crystal; space group; case; lab value; functional; remark; highest phonon wavenumber at q = 0 (without LO–TO splitting) [1/cm]
LaSi2NbO8; I-4m2; -; -; MACE-MPA-0 (machine-learned potential); without LO-TO splitting; 986
Ge5Si; P3m1; +1% biaxial strain in the (0001) plane; -; GFN1-xTB (tight binding); without LO-TO splitting; 307
silver tantalum oxide (AgTaO3); R-3c; +0.75% [0001] uniaxial strain; -; GGA-PBEsol; without LO-TO splitting; 900
GaAl2AsSb2; P3m1; -; -; DFT-LDA; without LO-TO splitting; 341
magnesium zirconium oxide (Mg2ZrO4); Fd-3m; -; -; GGA-PBE; without LO-TO splitting; 742
cadmium mercury selenide (CdHg2Se3); Imm2; -; -; MACE-MPA-0 (machine-learned potential); without LO-TO splitting; 159
GeSi3; C2; biaxially strained by -4.5% in the (001) plane, cell otherwise fixed; Si0.75Ge0.25 (diamond-type random alloy, Fd-3m): highest zone-centre phonon 502 cm⁻¹ (film, 300 K, Raman scattering); GGA-PBEsol; without LO-TO splitting; 573
zinc blende FeN; -; +1.6% [110] uniaxial strain; -; optB88-vdW; without LO-TO splitting; 638
thallium indium vanadium fluoride (Tl2InVF6); Fm-3m; -; -; PET-OMat-S (machine-learned potential); without LO-TO splitting; 490
NiZnSn2; P-3m1; -; -; GGA-PBEsol; without LO-TO splitting; 235
BaAl4; I4/mmm; +3% biaxial strain in the (001) plane; -; DFT-LDA; without LO-TO splitting; 319
InGaPAs; Pmm2; -1.2% [010] uniaxial strain; -; SevenNet-l3i5+D3(BJ) (machine-learned potential); without LO-TO splitting; 334